Simulation summary

Co$_4$MgCa [F-43m] / PBEsol+SOC / D(E) averaged from about 0.2 eV below to about 0.2 eV above E$_F$ 1.205 states/eV per atom / largest single-site spin moment (m$_{max}$) 1.477 μ_B / largest orbital moment magnitude on any atom 0.096 μ_B
RhV$_2$ [I4/mmm] / BEEF-vdW / D(E) averaged from about 0.2 eV below to about 0.2 eV above E$_F$ 1.578 states/eV per atom / mean Fermi speed 2.587 10⁵ m/s
Zn$_3$Co$_2$Ti [Cmmm] / r2SCAN / D(E) averaged from about 0.2 eV below to about 0.2 eV above E$_F$ 0.684 states/eV per atom / spin polarization near the Fermi level -42.53 % / largest single-site spin moment (m$_{max}$) 1.518 μ_B
YAgSn [P63mc], +1.2% biaxial strain in the (0001) plane / r2SCAN / D(E) averaged from about 0.2 eV below to about 0.2 eV above E$_F$ 0.142 states/eV per atom / E$_{strained}$ − E$_{unstrained}$ 3.898 meV/atom / average in-plane normal stress (+ tensile, − compressive) 2.150 GPa
Zn$_2$Sn$_3$Te$_5$ [R-3m], P = 6 GPa / HSE06 / D(E) averaged from about 0.2 eV below to about 0.2 eV above E$_F$ 0.135 states/eV per atom
Ga$_3$Zn$_4$AgY$_2$ [P-4m2] / SCAN / D(E) averaged from about 0.2 eV below to about 0.2 eV above E$_F$ 0.307 states/eV per atom
SnTa$_2$S$_4$Se$_2$ [P3m1] / rev-vdW-DF2 / D(E) averaged from about 0.2 eV below to about 0.2 eV above E$_F$ 0.778 states/eV per atom
Cu$_2$Mo$_2$Nb$_3$ [R3m], P = 4.5 GPa / r2SCAN (remark: doubtful: the average over energy may be far from the value at the Fermi level itself, and can even change the other way) / D(E) averaged from about 0.2 eV below to about 0.2 eV above E$_F$ 1.016 states/eV per atom
NiRu$_4$Co$_5$ [P3m1] / MS-B86bl / D(E) averaged from about 0.2 eV below to about 0.2 eV above E$_F$ 0.867 states/eV per atom / spin polarization near the Fermi level -1.49 % / largest single-site spin moment (m$_{max}$) 1.622 μ_B
AlFe$_2$B$_2$ MAB phase / PBEsol / D(E) averaged from about 0.2 eV below to about 0.2 eV above E$_F$ 0.509 states/eV per atom / spin polarization near the Fermi level -11.35 % / largest single-site spin moment (m$_{max}$) 1.208 μ_B; vs lab value: ordered moment = 1.4 μB (orthorhombic AlFe2B2 type, for Fe, neutron powder diffraction)
In3Se4 [R-3m], at 3 GPa / r²SCAN+D3(BJ) / D(E) averaged from about 0.2 eV below to about 0.2 eV above E$_F$ 0.151 states/eV per atom
ZrGe [Pnma] / OFR2 / D(E) averaged from about 0.2 eV below to about 0.2 eV above E$_F$ 0.241 states/eV per atom